DFT results

| Formula | Space group | System | Functional | Remark | Result | observed |
|---|---|---|---|---|---|---|
| SrIrIn$_{2}$ | No. 63 | - | rSCAN | doubtful: it includes the strain energy of another functional's geometry | formation energy from the elements -0.5 eV per atom | - |
| Ni$_{5}$Co$_{2}$Sn | No. 139 | at 10 GPa | PBEsol | - | electronic DOS in a window of about ±0.2 eV centered on the Fermi energy 0.978 states/eV per atom; spin polarization near the Fermi level -49.59 %; maximum atom-resolved spin moment 1.641 μ_B | - |
| SnZrS2Se2 | C2/m | - | LDA | doubtful: it includes the strain energy of another functional's geometry | formation energy from the elements -1.0 eV per atom | - |
| CoPt$_{4}$Ni$_{3}$Si$_{4}$ | No. 6 | +1.5% biaxial strain in the (001) plane | SevenNet-0 (machine-learned potential) | - | average volume per atom 13 Å³ per atom | - |
| CsAgRuCl$_{6}$ | No. 149 | - | PBEsol | - | average volume per atom 31 Å³ per atom | - |
| fluorite-type PtSn$_{2}$ | No. 225 | -1.5% biaxial strain in the (111) plane | LDA+SOC | - | electronic DOS in a window of about ±0.2 eV centered on the Fermi energy 0.375 states/eV per atom; Fermi-surface average of v$_{F}$ 7.939 10⁵ m/s | - |
| Pd$_{2}$AgCu$_{2}$In | No. 187 | at 12 GPa | r2SCAN | - | (V − V$_{0}$)/V$_{0}$ -6.959 % | - |
| Ba$_{2}$TiGeO$_{6}$ | No. 123 | - | PBEsol | - | average volume per atom 12 Å³ per atom | - |
| Y2W | I4/mmm | at 4 GPa | r2SCAN+SOC | - | average volume per atom 25 Å³ per atom | - |
| Ti$_{5}$Ge$_{3}$O | No. 193 | - | N12 | - | average volume per atom 14 Å³ per atom | - |
| Ba$_{2}$Mo$_{3}$O$_{8}$ | No. 12 | - | optB88-vdW | - | magnetic moment 0.5 μ_B/atom | - |
| NaAg$_{3}$HfS$_{4}$ | No. 44 | - | TPSSh | doubtful: it includes the strain energy of another functional's geometry | ΔE relative to the P$\bar{4}$3m configuration 41.04 meV per atom | - |
| ZrMo3 | Fm-3m | - | r2SCAN | - | average volume per atom 17 Å³ per atom | - |
| ordered SnCd$_{0.5}$Hg$_{0.5}$Te$_{2}$ | No. 10 | - | r2SCAN | - | ρ 7.227 g/cm^3; mean distance to the closest neighbouring atom 3.101 Å; lattice constant a 7.478 Å; unit-cell edge length b 4.334 Å; cell parameter along the c axis 7.520 Å; β (conventional cell) 90.07 degrees | - |
| ZrHf$_{4}$Co | No. 123 | on the lattice of ZrTi4Co | HSE06 | - | electronic DOS in a window of about ±0.2 eV centered on the Fermi energy 0.644 states/eV per atom | - |
| Sr$_{2}$Cu$_{2}$CoO$_{2}$S$_{2}$ | No. 139 | - | PBEsol | - | average volume per atom 15 Å³ per atom | volume = 15.68 Å³/atom (diffraction) |
| GeBr4 | I-42m | - | r2SCAN+D3(BJ)-ATM | - | average volume per atom 35 Å³ per atom | GeBr4 (P21/c): volume = 34.68 Å³/atom (93 K, diffraction) |
| Sn3Zr2SSe9 | P3m1 | - | rev-vdW-DF2 | - | average volume per atom 26 Å³ per atom | - |
| CsFe$_{2}$As$_{2}$ | No. 139 | - | r2SCAN | doubtful | compression modulus 50 GPa | - |
| BaMgS$_{2}$ | No. 59 | - | PBEsol | - | average volume per atom 25 Å³ per atom | - |
| Na$_{2}$UO$_{4}$ | No. 55 | +3% shear strain between [010] and [100] | r2SCAN+D4 | doubtful | m$_{e}$* 9.32 m₀ | - |
| Cu$_{3}$AgNb$_{4}$O$_{12}$ | No. 1 | - | rMS-RPBEl | - | m$_{e}$* 0.95 m₀ | - |
| CaAlGe | No. 187 | - | PBEsol | - | lowest Γ-point phonon frequency excluding acoustic modes (imaginary reported as negative) 40.36 cm⁻¹ | - |
| Sc$_{3}$Sb$_{2}$Se | No. 71 | - | PET-OMAD-S (machine-learned potential) | - | average volume per atom 23 Å³ per atom | - |
| Mg$_{6}$Ni$_{2}$Ag | No. 164 | - | PBEsol | - | formation energy from the elements -0.1 eV per atom | - |
| ordered Zn$_{0.6}$Hg$_{0.4}$S$_{0.8}$Te$_{0.2}$ | No. 44 | +1.6% biaxial strain in the (001) plane, other dimensions held | optB88-vdW | - | electronic DOS in a window of about ±0.2 eV centered on the Fermi energy 0.036 states/eV per atom | - |
| ordered Mg$_{0.25}$Cd$_{0.25}$Zn$_{0.25}$Hg$_{0.25}$Te | No. 25 | -1% uniaxial strain along [010] | PBEsol | - | hole eff. mass (directional harmonic avg.) 0.173 m₀; strain energy E$_{s}$ 0.479 meV per atom; tension-positive uniaxial stress -0.444 GPa | - |
| PbZnTe$_{2}$ | No. 122 | - | optPBE-vdW | - | m$_{e}$* 0.46 m₀ | - |
| MgNiGaO$_{4}$ | No. 74 | -0.5% biaxial strain in the (100) plane | r2SCAN | - | electronic DOS in a window of about ±0.4 eV centered on the Fermi energy 0.132 states/eV per atom; spin polarization near the Fermi level 99.49 %; maximum atom-resolved spin moment 0.905 μ_B; strain energy E$_{s}$ 0.661 meV per atom; mean in-plane stress (negative in compression) -1.869 GPa | - |
| HfScIr$_{2}$ | No. 225 | - | WC | - | electronic DOS in a window of about ±0.4 eV centered on the Fermi energy 0.705 states/eV per atom | - |
| Ni$_{3}$AuCu$_{2}$ | No. 191 | - | PBEsol | doubtful | magnetic moment 0.2 μ_B/atom | - |
| BiInCl$_{6}$ | No. 148 | - | PET-OMat-S+D3(BJ) (machine-learned potential) | - | average volume per atom 26 Å³ per atom | - |